| compound | space group | case | method | theoretical widest gap near the Fermi level [eV] | theoretical gap between filled and empty levels [eV] | net spin moment of the cell [μB] | largest spin moment on one atom [μB] | experimental value |
|---|---|---|---|---|---|---|---|---|
| Na₃BiO₄ | Cmmm | O-site N (N_O) (6-fold site), 6.25% N-doped, at a (001) biaxial strain of -0.8% (ordered structure's axes) | HSE06@PBE | 2.018 | 2.018 | 1 | 0.281 | undoped Na3BiO4 (monoclinic, P2/c): band gap = 2.61 eV (powder) |